Calculated properties

GGA-PBEsol predicts that Cu₂AsBr in P3m1 (+1.5% uniaxial deformation along [112̄0]) has an average DOS within approximately ±0.2 eV of the Fermi level of 0.333 states/eV per atom, a Fermi velocity averaged over the Fermi surface of 5.296 10⁵ m/s, an elastic strain energy of 0.251 meV atom⁻¹ and a uniaxial stress (+ tensile, − compressive) of 0.283 GPa.
GGA-PBE predicts that an atomically thin sheet of PbBi₂Se₄ (uniaxial strain εyy = +1%, y in-plane and ⊥ shortest lattice vector) has a theoretical Eg of 0.88 eV.
r²SCAN predicts that CuAl₃ in Pm3̄m has a cell volume per atom of 14.7 Å3/atom.
r²SCAN gives CsScMn2F10 in Pmma a largest local magnetic moment (spin contribution) of 3.880 Bohr magnetons.
vdW-DF-C09 gives NaSr₂SiI in P4mm (remark: without LO-TO splitting) an ω_max(Γ) of 326 cm⁻¹.
MACE-MPA-0+D3(BJ) (machine-learned potential) gives ordered Sn₀.₅Ge₀.₅F₄ in C2/m (+1% uniaxial deformation along [010]) a cell volume per atom of 13.9 Å3/atom.
MACE-MPA-0 (machine-learned potential) predicts that Al₂B₃P₅ in R3m has an enthalpy of formation of -0.19 eV/atom.
PBE+D3(BJ) gives aurivilliusite (Hg₂OI) (uniaxial [100] strain of +1.6%, laterally clamped) an elastic strain energy of 2.059 meV atom⁻¹ and a uniaxial stress (+ tensile, − compressive) of 1.628 GPa.
GGA-PBEsol predicts that LaYAl₂O₆ in R32 (+2.4% uniaxial deformation along [0001]) has a hole effective mass (harmonic mean over directions) of 1.649 m_e, an elastic strain energy of 6.056 meV atom⁻¹ and a uniaxial stress (+ tensile, − compressive) of 7.792 GPa.
GGA-PBEsol predicts that Mn₂AlSb in P2₁ has an average DOS within approximately ±0.2 eV of the Fermi level of 0.518 states/eV per atom, a spin polarization near EF of -44.79 % and a largest local magnetic moment (spin contribution) of 2.339 Bohr magnetons.
LDA predicts that Ag₂SeBr₆ in Fm3̄m (remark: doubtful: it includes the strain energy of another functional's geometry) has an enthalpy of formation of -0.14 eV/atom.
r²SCAN gives pyrochlore La₂Ti₂O₇ an effective mass of electrons of 0.94 m_e.
GGA-PBEsol gives ordered In₀.₅Ga₀.₅Te in R3̄m (remark: without LO-TO splitting) an ω_max(Γ) of 138 cm⁻¹.
GGA-PBE predicts that W2Ta in I4/mmm (remark: doubtful: it includes the strain energy of another functional's geometry) has an enthalpy of formation of -0.10 eV/atom.
PET-OMat-S (machine-learned potential) gives W₃Nb₅ in Cmm2 (remark: without LO-TO splitting) an ω_max(Γ) of 209 cm⁻¹.
PET-MAD-S 1.6+D3(BJ) (machine-learned potential) gives Rb₅PCl₂ in P4/mmm (remark: without LO-TO splitting) an ω_max(Γ) of 167 cm⁻¹.
GGA-PBE gives K₃Re₂OBr₁₀ in I4/mmm (-2% uniaxial deformation along [001]) (remark: doubtful: the average over energy may be far from the value at the Fermi level itself, and can even change the other way) an average DOS within approximately ±0.4 eV of the Fermi level of 0.332 states/eV per atom and a spin polarization near EF of -39.39 %.
HSEsol predicts that clinopyroxene CaCoSi₂O₆ (NSP calculation) (remark: doubtful: it includes the strain energy of another functional's geometry) has a total energy with respect to the ferromagnetically initialised solution of 2432 meV per Co atom.
PBEsol+D3 gives buetschliite (K₂CaC₂O₆) a theoretical Eg of 4.33 eV.
GGA-PBEsol gives B1 RbF a theoretical minimum direct band gap of 5.659 eV. As measured, it has a band gap of 10.3 eV (NaCl structure).
r²SCAN gives NiAs-type CrSb a magnetic moment per atom of 1.50 μB/atom.
GGA-PBE predicts that NbTa₂C₂Si in P3̄m1 has an average DOS within approximately ±0.2 eV of the Fermi level of 0.503 states/eV per atom.
GGA-PBEsol gives Fe2CoPt in Cmcm (+3% shear strain between [010] and [100]) a theoretical Eg of 0.00 eV.
PBEsol0 predicts that cubic SrTiO₃ in Pm3̄m (under an applied pressure of 3 GPa) has a theoretical minimum direct band gap of 4.339 eV. As measured, SrTiO3 (cubic perovskite, Pm-3m) at ambient pressure has a smallest direct gap of 3.75 eV (Γ-Γ).
r²SCAN predicts that calcite-type ScBO3 in R-3c has a theoretical minimum direct band gap of 4.756 eV.
GGA-PBE predicts that θ-Al₂O₃ in C2/m (+0.5% uniaxial deformation along [010]) has an elastic strain energy of 0.253 meV atom⁻¹ and a uniaxial stress (+ tensile, − compressive) of 1.649 GPa.
GGA-PBE predicts that VCoNiSi₆ in I4mm has an enthalpy of formation of -0.32 eV/atom.
PET-MAD-S 1.6 (machine-learned potential) predicts that Al2TaNbO8 in Cm (+3.6% biaxial strain in the (001) plane, other dimensions held) has an elastic strain energy of 38.80 meV atom⁻¹ and an average in-plane normal stress (+ tensile, − compressive) of 13.50 GPa.
GGA-PBEsol gives Cs₂Ge₂Cl₃Br₃ in P4mm (cell parameters taken from Cs₂Sn₂Cl₃Br₃) an effective mass of electrons of 0.24 m_e.
GGA-PBE gives Fe2WMoO8 in P2 (-1.6% biaxial strain in the (010) plane) a cell volume per atom of 11.0 Å3/atom.
LAK predicts that rock-salt ScSb in Fm-3m has a cell volume per atom of 26.4 Å3/atom. In the lab, ScSb (Fm-3m) shows a volume of 25.05 Å³/atom (diffraction).
GGA-PBEsol gives Ni₅PdGe₂Si in Amm2 (under an applied pressure of 3 GPa) a lattice parameter a of 3.254 Å, a lattice parameter b of 10.70 Å, a cell parameter along the c axis of 6.099 Å, a density ρ of 8.963 g/cm³, a mean NN distance of 2.297 Å and a mean radius of the first coordination shell around the nickel site of 2.476 Å.